Calculated properties

Within DFT-r2SCAN, UFeZn2 (P21/m) is found to have a calculated band gap of 0.00 eV.
Y2In (Pnma, orthorhombic) (NSP calculation) was studied in DFT-r2SCAN, where its volume equals 28.8 Å³/atom. Experimentally, Y2In (P63/mmc) has a volume of 28.26 Å³/atom (diffraction).